| Compound | Space group | Case | Method | Remark | Result | expt. |
|---|---|---|---|---|---|---|
| Ga2S2Te | I41md | P substituting for Ga, 1 in 12 | HSE06 | - | unit-cell parameter a 7.204 Å; c-axis lattice parameter 10.35 Å; average bond length at the dopant site (4 nearest neighbors) 2.517 Å; change in average atomic volume 1.684 % | - |
| Zn2Sn2P3Sb | C2 | Li substituting for Zn, 25% Li | r2SCAN | - | unit-cell parameter a 13.02 Å; b-axis length 5.773 Å; c-axis lattice parameter 5.806 Å; average bond length at the dopant site (4 nearest neighbors) 2.488 Å; change in average atomic volume 0.003 % | - |
| B2 RuV | - | Pt incorporated on the vanadium sublattice (Pt_V), 1/16 substitution | r2SCAN | - | unit-cell parameter a 2.996 Å; average bond length at the dopant site (8 nearest neighbors) 2.755 Å; change in average atomic volume 0.983 % | - |
| chalcopyrite copper indium telluride | - | Li incorporated on the Cu sublattice (Li_Cu), 1/8 substitution | r2SCAN | - | unit-cell parameter a 6.256 Å; c-axis lattice parameter 12.52 Å; average bond length at the dopant site (4 nearest neighbors) 2.706 Å; change in average atomic volume 1.000 % | - |
| tetragonal Cu3Pd4Mn | P4/mmm | Ni incorporated on the Cu sublattice (Ni_Cu) (site 2 of 3), 1/12 substitution | r2SCAN | not the ground state | unit-cell parameter a 4.259 Å; c-axis lattice parameter 6.003 Å; average bond length at the dopant site (8 nearest neighbors) 2.610 Å; change in average atomic volume -0.129 % | - |
| D88 Zr5Si3 | - | Cu incorporated on the Si sublattice (Cu_Si), 1/12 substitution | r2SCAN | - | unit-cell parameter a 7.988 Å; c-axis lattice parameter 5.590 Å; average bond length at the dopant site (11 nearest neighbors) 2.934 Å; change in average atomic volume 0.063 % | - |
| CaMg3C4O12 | R32 | P substituting for O (site 2 of 3), 1 in 24 | HSE06 | - | unit-cell parameter a 9.662 Å; c-axis lattice parameter 8.026 Å; ⟨d_NN⟩ at the dopant site 1.723 Å; change in average atomic volume 5.344 % | - |
| tetragonal AgSrO2 | P4/mmm | Mn incorporated on the Ag sublattice (Mn_Ag), 1/8 substitution | r2SCAN | - | unit-cell parameter a 4.190 Å; c-axis lattice parameter 3.353 Å; average bond length at the dopant site (4 nearest neighbors) 1.897 Å; change in average atomic volume -0.655 % | - |
| tetragonal SnHfO4 | P-421m | - | r2SCAN | - | unit-cell parameter a 4.799 Å; c-axis lattice parameter 6.438 Å | - |
| monoclinic BeCd4STe4 | Cm | - | r2SCAN | - | unit-cell parameter a 7.626 Å; b-axis length 4.412 Å; c-axis lattice parameter 18.37 Å; ρ 5.430 g/cc; average nearest-neighbor distance 2.633 Å; average bond length from Cd to its 4 closest atoms 2.748 Å | - |
| monoclinic ordered InSe0.125S0.875 | Pm | - | r2SCAN | - | unit-cell parameter a 4.729 Å; b-axis length 3.985 Å; c-axis lattice parameter 21.41 Å | - |
| trigonal Ni2PtCo3 | P3m1 | - | r2SCAN | - | unit-cell parameter a 2.567 Å; c-axis lattice parameter 12.31 Å; ρ 11.57 g/cc; average nearest-neighbor distance 2.470 Å; shortest interatomic contact 2.429 Å | - |
| tetragonal Sc4SbTe3 | I4/mmm | - | r2SCAN | - | unit-cell parameter a 5.880 Å; c-axis lattice parameter 11.81 Å; ρ 5.568 g/cc; average nearest-neighbor distance 2.904 Å; shortest interatomic contact 2.843 Å | - |
| Cu3PS4 | Pmn21 | - | r2SCAN | - | unit-cell parameter a 7.220 Å; b-axis length 6.291 Å; c-axis lattice parameter 6.038 Å | a = 7.289, b = 6.334, c = 6.083 Å (single crystal, 296 K, single-crystal XRD, on the paper's own axes) |
| wurtzite aluminum arsenide | - | - | r2SCAN | - | unit-cell parameter a 4.004 Å; c-axis lattice parameter 6.587 Å; ρ 3.700 g/cc; average nearest-neighbor distance 2.456 Å; shortest interatomic contact 2.456 Å | AlAs (F-43m): density = 3.73 g/cm³ (300 K) |
| rhombohedral ordered In0.2Ga0.8As0.4Sb0.6 | R3m | P incorporated on the Sb sublattice (P_Sb) (site 3 of 3), 1/9 substitution | r2SCAN | - | unit-cell parameter a 4.237 Å; c-axis lattice parameter 51.93 Å; average bond length at the dopant site (4 nearest neighbors) 2.462 Å; change in average atomic volume -2.310 % | - |
| CaMg2La | Fm-3m | Ti substituting for Ca, 1 in 8 | PBEsol | - | unit-cell parameter a 7.764 Å; average bond length at the dopant site (8 nearest neighbors) 3.191 Å; change in average atomic volume -2.687 % | - |
| orthorhombic CsB3H8 (cesium octahydrotriborate) | Cmcm | - | PBEsol | - | unit-cell parameter a 7.216 Å; b-axis length 8.470 Å; c-axis lattice parameter 8.736 Å | - |
| MgInAlSe4 | I-4 | - | r2SCAN | - | unit-cell parameter a 5.930 Å; c-axis lattice parameter 10.94 Å | - |
| Li2CN2 | I4/mmm | - | r2SCAN | - | unit-cell parameter a 3.643 Å; c-axis lattice parameter 8.715 Å; ρ 1.548 g/cc; average nearest-neighbor distance 1.559 Å; shortest interatomic contact 1.230 Å | a = 3.687, c = 8.668 Å (diffraction), density = 1.51 g/cm³ (tetragonal) |
| rhombohedral Ba3Cr2O8 (barium chromate(V)) | R-3m | - | r2SCAN | - | unit-cell parameter a 5.743 Å; c-axis lattice parameter 21.38 Å | a = 5.742, c = 21.387 Å (rhombohedral R-3m, hexagonal axes, 300 K, hexagonal setting, powder neutron diffraction) |
| orthorhombic Pd3Fr2Te4 | Fmmm | - | r2SCAN | - | unit-cell parameter a 6.999 Å; b-axis length 12.04 Å; c-axis lattice parameter 15.16 Å; ρ 6.632 g/cc; average nearest-neighbor distance 2.952 Å; shortest interatomic contact 2.640 Å | - |
| cubic Sc6Y2O | Fm-3m | B incorporated on the O sublattice (B_O), 1/4 substitution | r2SCAN | - | unit-cell parameter a 9.498 Å; average bond length at the dopant site (6 nearest neighbors) 2.432 Å; change in average atomic volume 0.637 % | - |
| rhombohedral Al3NiCo3 | R3m | - | PBEsol | - | unit-cell parameter a 2.638 Å; c-axis lattice parameter 41.79 Å; ρ 6.258 g/cc; average nearest-neighbor distance 2.439 Å; shortest interatomic contact 2.427 Å | - |
| monoclinic In2CuAgSe2Te2 | C2 | - | r2SCAN | - | unit-cell parameter a 8.656 Å; b-axis length 12.27 Å; c-axis lattice parameter 6.157 Å | - |
| ScIn2S4 | Imma | Sn substituting for In (4-fold site), 1 in 8 | r2SCAN | - | unit-cell parameter a 7.637 Å; b-axis length 7.736 Å; c-axis lattice parameter 11.35 Å; average bond length at the dopant site (4 nearest neighbors) 2.734 Å; change in average atomic volume 2.581 % | - |
| tetragonal Al5CoSc | P4/mmm | Mn incorporated on the Co sublattice (Mn_Co), 1/4 substitution | r2SCAN | - | unit-cell parameter a 4.116 Å; c-axis lattice parameter 6.637 Å; average bond length at the dopant site (8 nearest neighbors) 2.425 Å; change in average atomic volume 0.764 % | - |
| tetragonal Mo5W4Nb | P4/mmm | - | r2SCAN | - | unit-cell parameter a 3.168 Å; c-axis lattice parameter 15.89 Å | - |
| hexagonal Pt3W | P63/mmc | Mo incorporated on the W sublattice (Mo_W), 1/6 substitution | r2SCAN | - | unit-cell parameter a 5.527 Å; c-axis lattice parameter 4.618 Å; average bond length at the dopant site (12 nearest neighbors) 2.778 Å; change in average atomic volume -0.039 % | - |
| monoclinic NbHf4C2N3 | Cm | Si incorporated on the C sublattice (Si_C) (site 1 of 2), 1/6 substitution | r2SCAN | - | unit-cell parameter a 10.30 Å; b-axis length 4.593 Å; c-axis lattice parameter 7.262 Å; average bond length at the dopant site (6 nearest neighbors) 2.425 Å; change in average atomic volume 3.426 % | - |
| monoclinic MnScLi2Se4 | P2/m | - | PBEsol | - | unit-cell parameter a 6.434 Å; b-axis length 3.742 Å; c-axis lattice parameter 6.639 Å | - |
| orthorhombic Cu2GeS3 (copper germanium sulfide) | Imm2 | - | r2SCAN | - | unit-cell parameter a 3.750 Å; b-axis length 11.10 Å; c-axis lattice parameter 5.276 Å | - |